r²SCAN0 gives CsDyCdSe<sub>3</sub> (Cmcm) a cell parameter a of 4.262 Å, a b lattice parameter of 16.104 Å and a unit-cell edge length c of 11.133 Å. When CsDyCdSe3 (Cmcm) is measured, a = 4.242, b = 15.827, c = 11.083 Å (153 K, diffraction, on the paper's own axes).
LAK gives Nd4InSbS9 (P43212) a cell parameter a of 10.354 Å and a unit-cell edge length c of 28.366 Å. Experiment gives it a = 10.072, c = 27.829 Å (293 K, diffraction).
AM05 predicts that tetragonal barium acetylide has a cell parameter a of 4.345 Å and a unit-cell edge length c of 7.197 Å. Experimentally, BaC2 (I4/mmm) has a = 4.4, c = 7.06 Å (C11 type).
r²SCAN+D3 predicts that sodium sulphite (P-3) has a cell parameter a of 5.420 Å and a unit-cell edge length c of 5.974 Å. As measured, it has a = 5.45, c = 6.14 Å (G3_2).
r²SCAN+D4 gives alpha-BaZn<sub>2</sub>As<sub>2</sub> (Pnma) a cell parameter a of 9.980 Å, a b lattice parameter of 4.231 Å and a unit-cell edge length c of 10.839 Å. Experimentally, it has a = 10.01, b = 4.246, c = 10.91 Å (diffraction, on the paper's own axes).
r²SCAN+D3 predicts that molybdite (molybdenum(VI) oxide) (remark: D3 may have made this false) has a cell parameter a of 13.953 Å, a b lattice parameter of 3.675 Å and a unit-cell edge length c of 3.912 Å. Experiment gives it a = 3.97, b = 13.86, c = 3.71 Å (orthorhombic alpha, Pbnm setting, X-ray diffraction, on the paper's own axes).
revPBE+D3 gives pyrite-type platinum diantimonide (Pa-3) a cell parameter a of 6.434 Å. In the lab, it shows a = 6.43 Å (cubic).
vdW-DF-cx gives eulytite-type BGO a cell parameter a of 10.488 Å. In the lab, Bi4Ge3O12 (I-43d) shows a = 10.52 Å.
BEEF-vdW predicts that molybdenum tribromide (Pmmn) has a cell parameter a of 6.198 Å, a b lattice parameter of 12.133 Å and a unit-cell edge length c of 7.022 Å. Experiment gives it a = 6.06, b = 11.423, c = 6.595 Å (diffraction, on the paper's own axes).
LAK predicts that rutile stannic oxide (P4<sub>2</sub>/mnm) has a cell parameter a of 4.798 Å and a unit-cell edge length c of 3.229 Å. Experiment gives SnO2 (P42/mnm) a = 4.718, c = 3.161 Å (cassiterite).
BLYP gives B2 YRh (Pm-3m) a cell parameter a of 3.483 Å. In experiments on it, a = 3.41 Å (CsCl type, 298 K).
DFT (LDA) gives cobalt bromide (P-3m1) a cell parameter a of 3.535 Å and a unit-cell edge length c of 5.611 Å. As measured, it has a = 3.7, c = 6.13 Å (CdI2 type (C6)).